First-principles data

Formula, Symmetry, Case, Theory, Remark, ω_max(Γ) [cm-1], experimental value
TaNbC2, P-6m2, -, PET-MAD-S 1.6 (machine-learned potential), without LO-TO splitting, 695, -
B20 CoSi, -, under +1.5% shear between [001] and [110], GFN1-xTB (tight binding), without LO-TO splitting, 415, "unstrained CoSi (B20 cubic, P213): highest zone-centre phonon 423.4 cm⁻¹ (single crystal, 40 K, inelastic neutron scattering)"
rock-salt YBi, Fm-3m, -, DFT (PBEsol), without LO-TO splitting, 147, -
RhRuAl2, P4/mmm, -, DFT (PBE), without LO-TO splitting, 340, -
AgAlCl4, P-42c, -, PET-OMat-S (machine-learned potential), without LO-TO splitting, 488, -
half-Heusler ScPdSb, F-43m, +2.25% biaxial strain in the (110) plane, r2SCAN+rVV10, without LO-TO splitting, 217, -
β-MoSi2, P6222, +2.4% uniaxial strain along [1-100], PET-OMAD-S (machine-learned potential), without LO-TO splitting, 406, unstrained MoSi2 (I4/mmm): highest zone-centre phonon 440 cm⁻¹ (Raman scattering)
TiSiO4, Cmmm, (010) in-plane biaxial strain of -1.6%, DFT (PBE), without LO-TO splitting, 856, -
Pb2TiVO6, P4/mmm, -, SevenNet-l3i5 (machine-learned potential), without LO-TO splitting, 632, -
Cs2Ag2TiTe4, P42/mcm, -, PET-MAD-S 1.6 (machine-learned potential), without LO-TO splitting, 278, -
SrCdHf2O6, Fm-3m, -, DFT (PBEsol), without LO-TO splitting, 895, -
Ta4NiAl11, C222, -, SevenNet-0 (machine-learned potential), without LO-TO splitting, 337, -
TaW2, Fmmm, -, MACE-MPA-0 (machine-learned potential), without LO-TO splitting, 184, -
SiO2, P6322, pressurized to 6 GPa, DFT (PBE), without LO-TO splitting, 1294, "SiO2 (rutile (stishovite), P42/mnm) at ambient pressure: highest zone-centre phonon 967 cm⁻¹ (Raman scattering)"
Li2ZrWO6, P4/m, -, r2SCAN+rVV10, without LO-TO splitting, 894, -
double perovskite Ba2NiMoO6, -, -, r2SCAN meta-GGA, not the ground state; without LO-TO splitting, 764, -
LiCo2Sn, Fm-3m, -, DFT (PBEsol), without LO-TO splitting, 438, -
Rb2PtC2, P-3m1, at the lattice parameters of K2PtC2, DFT (PBE), without LO-TO splitting, 1809, "unstrained Rb2PtC2 (P-3m1): highest zone-centre phonon 1833 cm⁻¹ (powder, Raman)"
WSSe, -, "2D sheet, -0.75% in-plane biaxial strain", MACE-MPA-0 (machine-learned potential), without LO-TO splitting, 401, -
SnO, -, "2D sheet, -0.8% in-plane biaxial strain", PBE+D3, without LO-TO splitting, 546, -
RbK3Se2, P6/mmm, -, PET-OMAD-S (machine-learned potential), without LO-TO splitting, 171, -
GeSi3O8, Cmmm, -, DFT (PBEsol), without LO-TO splitting, 900, -
YGaO3, C2/m, -, SevenNet-l3i5 (machine-learned potential), without LO-TO splitting, 674, -
ZrSi4C5, I-4, -, PET-MAD-S 1.6 (machine-learned potential), without LO-TO splitting, 823, -